Calculated properties

HSE gives a (1 0 0)-oriented surface of Ag8Sb (I4/mmm) (13.0 Å film) a calculated electronic band gap of 0.00 eV.
optPBE-vdW gives In3Cu2Ni2 (Fmm2) a calculated electronic band gap of 0.00 eV.
HSE predicts that a (0 1 0)-oriented surface of laurionite-type HPbOI (10.4 Å film) has a calculated electronic band gap of 3.68 eV.
PBEsol+DMFT gives ZrTaTiWC4 (Cm) a calculated electronic band gap of 0.00 eV.
TPSSh gives In2Te5 (Cmc2_1) a calculated electronic band gap of 1.35 eV.
vdW-DF3-opt2 gives a (1 0 0)-oriented surface of Sn2Au2Ba (P4/nmm) (7.1 Å film) a calculated electronic band gap of 0.00 eV.
HSE gives GaCdNO (Pca2_1) a calculated electronic band gap of 1.66 eV.
HSEsol predicts that a (1 0 0)-oriented surface of Pt4Rh3Ru2 (C2/m) (5.5 Å film) has a calculated electronic band gap of 0.00 eV.
HSE gives a (1 0 0)-oriented surface of Cu2PtMn (I4/mmm) (7.4 Å film) a calculated electronic band gap of 0.00 eV.
rev-vdW-DF2 predicts that Hf4VC5 (I4/mmm) has a calculated electronic band gap of 0.00 eV.
r²SCAN gives a (11-20)-oriented surface of Al3CuPt (P3m1) (8.4 Å film) a calculated electronic band gap of 0.00 eV.
HSE gives a (110) film of VNi5 (about 9 Å thick ({311} on the underlying cubic axes), with Pd for the outermost Ni) a calculated electronic band gap of 0.00 eV.
HSE gives the (10-10) surface of AuGa (P63/mmc) (10.0 Å film) a calculated electronic band gap of 0.00 eV. In the lab, bulk AuGa (Pnma) shows a band gap of 0 eV (a metal, no gap).
HSE06@PBE gives TlF (Pbcm) a calculated electronic band gap of 3.52 eV.
HSE gives a (100) surface slab of WTa4 (about 7 Å thick ({210} on the underlying cubic axes), with Mo for the outermost Ta) a calculated electronic band gap of 0.00 eV.
PBEsol0+SOC predicts that SnNbTaO6 (C2) has a calculated electronic band gap of 3.40 eV.
HSE predicts that a (1 1 0)-oriented surface of CuNi3Fe2 (P4/mmm) (3.5 Å film) has a calculated electronic band gap of 0.00 eV.
HSEsol gives a (1 1 0)-oriented surface of AuScBaTe3 (Cmcm) (12.5 Å film) (remark: doubtful: the cells may differ in a second way, such as a distortion that only some of them made, so their differences needn't come from the stated change) a calculated electronic band gap of 1.51 eV.
HSEsol gives MgTl2SiTeSe3 (Cm) a calculated electronic band gap of 1.15 eV.
DFT-LDA predicts that In3Al2AsSb4 (C2) has a calculated electronic band gap of 0.17 eV.
HSE predicts that ordered Mg0.5Cd0.5Te (Cm) has a calculated electronic band gap of 2.33 eV.
DFT-LDA gives a (11-20)-oriented surface of Sn2Pb3Se5 (R-3m) (8.5 Å film) a calculated electronic band gap of 0.78 eV.
HISS+SOC gives BiGa2In6 (C2/m) a calculated electronic band gap of 0.00 eV.
vdW-DF2 gives a (1 0 0)-oriented surface of CoSc5 (C2/m) (10.1 Å film) a calculated electronic band gap of 0.00 eV.
r2SCAN+D3(BJ)-ATM gives a (1 0 0)-oriented surface of ordered Hg0.75Zn0.25Te (I-42m) (12.8 Å film) a calculated electronic band gap of 1.24 eV.
mBEEF gives the (001) surface of BaZnSn2 (Cmcm) (9.5 Å film) a calculated electronic band gap of 0.00 eV.
HISS predicts that a (1 0 0)-oriented surface of Zn4Pd2Y (P4_2/mnm) (3.7 Å film) has a calculated electronic band gap of 0.00 eV.
HSE predicts that the (100) surface of LaTaGe (P4/nmm) (6.1 Å film) has a calculated electronic band gap of 0.00 eV.
HSE gives a (1 1 0)-oriented surface of Fe2CsSe3 (Cmcm) (14.8 Å film) a calculated electronic band gap of 0.00 eV.
HSE predicts that the (100) surface of TiV5 (Cmmm) (4.3 Å film) has a calculated electronic band gap of 0.00 eV.
HSE predicts that a (1 0 0)-oriented surface of Al8W3 (C2/m) (13.4 Å film) has a calculated electronic band gap of 0.00 eV.
HISS gives the (11-20) surface of MgHg2Zn2Te5 (R3m) (4.5 Å film) a calculated electronic band gap of 2.93 eV.